Computed values

| crystal | symmetry | system | method | result | experiment |
|---|---|---|---|---|---|
| Co3Cu2AgIn2 | #160 | - | r2SCAN | density of states within about 0.2 eV of the Fermi level 0.522 states/eV per atom; spin polarisation near the Fermi level -43.68 %; largest spin moment on one atom 1.796 μB | - |
| PbZnS2 | #123 | - | r2SCAN | density of states within about 0.2 eV of the Fermi level 0.171 states/eV per atom; mean Fermi velocity 7.566 10⁵ m/s | - |
| NpRh2Ge2 | #139 | +1.5% isotropic strain within the (110) plane | r2SCAN | density of states within about 0.2 eV of the Fermi level 0.542 states/eV per atom; spin polarisation near the Fermi level 20.81 %; largest spin moment on one atom 3.927 μB | - |
| Mg2Ir3Ga | R-3m | - | AM05 | density of states within about 0.2 eV of the Fermi level 0.934 states/eV per atom | - |
| NbMo2S3Se3 | #156 | +0.5% uniaxial deformation along [1-100] | rev-vdW-DF2 | density of states within about 0.2 eV of the Fermi level 0.317 states/eV per atom; energy relative to the unstrained cell 0.224 meV/atom; uniaxial stress, positive in tension 0.823 GPa | - |
| Mg2Ir2Ga3 | C2/m | +2.4% biaxial strain in the (001) plane, other dimensions held | mBEEF | density of states within about 0.2 eV of the Fermi level 0.385 states/eV per atom | - |
| CoPt3 | #139 | - | HSE06 | density of states within about 0.2 eV of the Fermi level 0.645 states/eV per atom; spin polarisation near the Fermi level -42.21 %; largest spin moment on one atom 2.376 μB | CoPt3 (Pm-3m): ordered moment = 1.64 μB (for Co, polarized neutron diffraction) |
| IrBiTe | #31 | - | SCAN | density of states within about 0.2 eV of the Fermi level 0.153 states/eV per atom | - |